Simulation summary

Within SevenNet-l3i5 (machine-learned potential), Ba2SrRuO6 (I4/m) (remark: not the ground state) is found to have a cell volume per atom of 16.1 Å3/atom. Within DFT (PBEsol), LaCu2BiO2Se2 (P4mm) is found to have a cell volume per atom of 17.1 Å3/atom. Within DFT (PBEsol), Ni2CuSb (Fm-3m) is found to have a cell volume per atom of 12.8 Å3/atom. Y2Rh2Sb (Immm) was studied in DFT (PBEsol), where its cell volume per atom equals 20.6 Å3/atom. Ti4V2CN (P-3m1) was studied in MACE-MPA-0 (machine-learned potential), where its cell volume per atom equals 13.1 Å3/atom. MgPbSn2Te4 (P2/m) was studied in rev-vdW-DF2, where its cell volume per atom equals 32.8 Å3/atom. Sc2SbBi (P63/mmc) was studied in DFT-LDA, where its cell volume per atom equals 24.8 Å3/atom. Within DFT-LDA, CaO (quicklime) (Cmcm) is found to have a cell volume per atom of 14.1 Å3/atom. As measured, CaO (Fm-3m) has a volume of 13.92 Å³/atom (298 K, diffraction). GaPSSe3 (P1) ((001)-plane biaxial strain: +1%) was studied in AM05, where its cell volume per atom equals 26.1 Å3/atom. YScAlN3 (P3m1) was studied in DFT-LDA, where its cell volume per atom equals 11.0 Å3/atom. InGaAl2N4 (P-42m) (at 5 GPa) was studied in PET-OMat-S (machine-learned potential), where its cell volume per atom equals 11.8 Å3/atom. FeSi-type RuSi (P213) (-1.5% uniaxial strain along [001]) was studied in HSE06 hybrid DFT, where its cell volume per atom equals 12.8 Å3/atom. Within SCAN+rVV10, In4BSb5 (R3m) is found to have a cell volume per atom of 31.1 Å3/atom. Within vdW-DF, Al2S3 (C2/m) is found to have a cell volume per atom of 23.9 Å3/atom. CsRbKBi (F-43m) was studied in PET-MAD-S 1.6+D3(BJ) (machine-learned potential), where its cell volume per atom equals 42.2 Å3/atom. Within PET-MAD-S 1.6 (machine-learned potential), chalcopyrite beryllium silicon nitride ((110)-plane biaxial strain: +2%) is found to have a cell volume per atom of 8.6 Å3/atom. In the lab, unstrained BeSiN2 (Pna21) shows a volume of 8.36 Å³/atom (diffraction). Within r2SCAN meta-GGA, VPd5 (Cmmm) is found to have a cell volume per atom of 14.7 Å3/atom. BaCaSe6 (Amm2) was studied in TM, where its cell volume per atom equals 29.7 Å3/atom. CuAgZn2 (Fm-3m) was studied in HSE06 hybrid DFT, where its cell volume per atom equals 14.6 Å3/atom. Within r2SCAN+D3(BJ), LaTlO3 (P63/mmc) is found to have a cell volume per atom of 16.4 Å3/atom. Ca3BAsO3 (P63/mmc) was studied in DFT (PBEsol), where its cell volume per atom equals 16.6 Å3/atom. Within DFT (PBEsol), 211 MAX phase vanadium aluminum carbide (+3% [1-100] uniaxial strain) is found to have a cell volume per atom of 11.9 Å3/atom. TiRuCoGa (F-43m) (at 4 GPa) was studied in SevenNet-0 (machine-learned potential), where its cell volume per atom equals 13.2 Å3/atom. TaTiNb4Si4 (P4/m) ((001)-plane biaxial strain: -0.5%) was studied in HSE06 hybrid DFT, where its cell volume per atom equals 15.4 Å3/atom. MgZn3O4 (Cmmm) (-1.2% [100] uniaxial strain) was studied in r2SCAN meta-GGA, where its cell volume per atom equals 9.6 Å3/atom. Within GFN1-xTB (tight binding), Nb11Ru (Immm) is found to have a cell volume per atom of 18.4 Å3/atom. AlIn3P4 (P-43m) (-3% [111] uniaxial strain) was studied in DFT (PBEsol), where its cell volume per atom equals 23.6 Å3/atom. Within revTPSS, AgAlSe2 (silver aluminium selenide) (P3m1) (-0.75% [1-100] uniaxial strain) is found to have a cell volume per atom of 21.1 Å3/atom. Measurements on unstrained AgAlSe2 (I-42d) find a volume of 23.83 Å³/atom (diffraction). Within r2SCAN meta-GGA, In3AlSb4 (Pmm2) is found to have a cell volume per atom of 33.6 Å3/atom. RuAgGaAl (F-43m) was studied in DFT-LDA, where its cell volume per atom equals 14.1 Å3/atom. ilmenite-type ZnGeO3 (R-3) was studied in r2SCAN-L, where its cell volume per atom equals 10.0 Å3/atom. Within DFT (PBEsol), LiAlSi (F-43m) is found to have a cell volume per atom of 17.1 Å3/atom. In the lab, it shows a volume of 17.38 Å³/atom (diffraction).